{"compound": "WO3", "space_group": "R-3c", "method": "DFT (PBE)", "remark": "without LO-TO splitting", "highest phonon wavenumber at q = 0 (without LO–TO splitting) [cm⁻¹]": 1035}
{"compound": "rock-salt VN", "space_group": "Fm-3m", "method": "DFT-LDA", "C44 [GPa]": 133.8, "Poisson's ratio (Hill)": 0.282, "polycrystalline P-wave velocity [km s⁻¹]": 9.587, "shear sound speed (polycrystalline) [km s⁻¹]": 5.280, "Debye characteristic temperature from elastic data [K]": 864.2, "observed": "Debye temperature 420 K (B1, calorimetric, computed per mole of metal atoms only, low-temperature specific heat); VN (Fm-3m): Poisson's ratio 0.256 (film, VRH average of measured elastic constants); VN (cubic, Fm-3m): C44 132 GPa (epitaxial single-crystal film on MgO(001), 2.6 um thick, SAW velocity directional variation)"}
{"compound": "SnGe5N8", "space_group": "Pm", "system": "+1.2% biaxial strain in the (001) plane", "method": "DFT (PBEsol)", "atomic volume [Å^3/atom]": 13.2}
{"compound": "InGa3Se4", "space_group": "P3m1", "system": "-1% biaxial strain in the (0001) plane", "method": "SevenNet-l3i5+D3(BJ) (machine-learned potential)", "atomic volume [Å^3/atom]": 25.3}
{"compound": "tetragonal Sr2HfTiO6", "space_group": "P4/mmm", "method": "revTPSS", "atomic volume [Å^3/atom]": 13.1}
{"compound": "orthorhombic ZrHfSiGe", "space_group": "Pmm2", "method": "DFT (PBE)", "atomic volume [Å^3/atom]": 18.7}
{"compound": "InGa5Te6", "system": "2D sheet, +2.4% biaxial strain in its plane", "method": "PBE0@PBE", "computed lowest direct bandgap [eV]": 2.681}
{"compound": "monoclinic GeSiN2O", "space_group": "Cm", "system": "-1% biaxial strain in the (001) plane", "method": "DFT (PBEsol)", "energy relative to the unstrained structure [meV per atom]": 2.408, "average of the two in-plane principal stresses (tension taken as positive) [GPa]": -2.717}
{"compound": "orthorhombic TiWO5", "space_group": "Pmc21", "method": "DFT (r2SCAN)", "remark": "doubtful", "conduction-band effective mass [m0]": 1.51}
{"compound": "monoclinic Zn2GeSiN4", "space_group": "P21", "method": "HSE06@PBE", "computed lowest direct bandgap [eV]": 4.361}
{"compound": "rhombohedral In2Al5P2As5", "space_group": "R3m", "method": "LAK", "computed lowest direct bandgap [eV]": 1.666}
{"compound": "rhombohedral InGaAl2Se6", "space_group": "R3", "system": "+2% uniaxial strain along [11-20]", "method": "PET-MAD-S 1.6 (machine-learned potential)", "energy relative to the unstrained structure [meV per atom]": 2.333, "uniaxial stress σ (positive in tension) [GPa]": 1.700}
{"compound": "LiCrC2O6", "space_group": "R32", "method": "DFT (PBE)", "remark": "doubtful", "conduction-band effective mass [m0]": 5.21}
{"compound": "C", "space_group": "Fd-3m", "method": "PBE0", "computed lowest direct bandgap [eV]": 7.702, "observed": "smallest direct gap 7.3 eV (diamond, Γ25'v to Γ15c)"}
{"compound": "calcite lutetium orthoborate", "system": "+2% biaxial strain in the (0001) plane", "method": "DFT (r2SCAN)", "computed lowest direct bandgap [eV]": 5.905}
{"compound": "tetragonal HfMoN2", "space_group": "P4/mmm", "method": "DFT (PBEsol)", "length of lattice vector a [Å]": 3.103, "c-axis length [Å]": 4.410, "mass density [g cm⁻³]": 11.83, "average distance from each atom to its closest neighbor [Å]": 2.194}
{"compound": "trigonal GaAlPSb", "space_group": "P3m1", "method": "DFT-LDA", "polycrystalline shear modulus in the Voigt-Reuss-Hill approximation [GPa]": 38.35, "E_Hill [GPa]": 97.18, "C11 [GPa]": 128.2, "C12 [GPa]": 46.27, "C13 [GPa]": 32.41}
{"compound": "orthorhombic CaYAl8", "space_group": "Cmmm", "system": "+1.2% uniaxial strain along [010]", "method": "PET-OMAD-S (machine-learned potential)", "atomic volume [Å^3/atom]": 20.1}
{"compound": "Mg2ZnO3", "space_group": "P3m1", "system": "-1.6% biaxial strain in the (0001) plane", "method": "DFT-LDA", "conduction-band effective mass [m0]": 0.33}
{"compound": "rhombohedral RbLiIBr", "space_group": "R3m", "method": "SevenNet-l3i5+D3(BJ) (machine-learned potential)", "C11 [GPa]": 14.95, "C12 [GPa]": 20.31, "C13 [GPa]": 12.39, "C33 [GPa]": 33.13, "C44 [GPa]": 8.60}
{"compound": "hexagonal MgHfInC", "space_group": "P-6m2", "method": "rev-vdW-DF2", "remark": "doubtful: it includes the strain energy of another functional's geometry", "E_f [eV per atom]": -0.30}
{"compound": "monoclinic AuSb4", "space_group": "C2/c", "method": "PBEsol+D3(BJ)", "electronic density of states near the Fermi level (within about 0.2 eV) [states/eV per atom]": 0.506}
{"compound": "2H-WSe2", "space_group": "P63/mmc", "system": "+3% biaxial strain in the (0001) plane", "method": "PBE+D3(BJ)", "lattice strain perpendicular to the (0001) planes [%]": -1.102}
{"compound": "hexagonal VTaSe4", "space_group": "P-6m2", "system": "-0.8% biaxial strain in the (0001) plane", "method": "DFT (PBEsol)", "magnetization M [Bohr magnetons per atom]": 0.14}
{"compound": "triclinic Be4I5Br3", "space_group": "P1", "system": "-1.5% biaxial strain in the (001) plane", "method": "r²SCAN+D3(BJ)", "remark": "doubtful", "reciprocal of the direction-averaged inverse hole effective mass [m0]": 2.588}
{"compound": "monoclinic CdSn2O3", "space_group": "C2/m", "system": "-2.4% uniaxial strain along [010]", "method": "r²SCAN+D3(BJ)-ATM", "computed energy gap [eV]": 1.42}
{"compound": "BiFeO3", "space_group": "P4mm", "method": "MACE-MPA-0 (machine-learned potential)", "remark": "not the ground state", "atomic volume [Å^3/atom]": 14.3, "observed": "BiFeO3 (R3c): volume 12.40 Å³/atom (10 K, diffraction)"}
{"compound": "InBPSb", "space_group": "R3m", "method": "DFT (PBE)", "remark": "without LO-TO splitting", "highest phonon wavenumber at q = 0 (without LO–TO splitting) [cm⁻¹]": 665}
{"compound": "cubic FeCr2S4 (iron thiochromite)", "space_group": "Fd-3m", "system": "+2.4% uniaxial strain along [110]", "method": "DFT (PBEsol)", "electronic density of states near the Fermi level (within about 0.4 eV) [states/eV per atom]": 0.519, "spin polarisation of the electronic states near the Fermi level [%]": 79.09, "largest local magnetic moment (spin contribution) [μB]": 2.700, "energy relative to the unstrained structure [meV per atom]": 2.986, "uniaxial stress σ (positive in tension) [GPa]": 2.414, "observed": "unstrained FeCr2S4 (Fd-3m): ordered moment 4.2 μB (powder, for Fe, neutron diffraction)"}
{"compound": "Mo3Al", "space_group": "Fm-3m", "method": "DFT (PBEsol)", "mass density [g cm⁻³]": 8.674, "average distance from each atom to its closest neighbor [Å]": 2.695, "length of lattice vector a [Å]": 6.224, "Mo-site bond length averaged over the 8 nearest neighbours [Å]": 2.695, "observed": "Mo3Al (Pm-3n): density 8.619 g/cm³ (X-ray)"}
{"compound": "ZrTiGe2", "space_group": "P4/mmm", "method": "DFT-LDA", "lowest Γ-point phonon frequency excluding acoustic modes (imaginary reported as negative) [cm⁻¹]": 95.63}
{"compound": "NbOSe", "system": "2D sheet", "method": "DFT (PBEsol)", "remark": "doubtful", "workfunction [eV]": 5.33}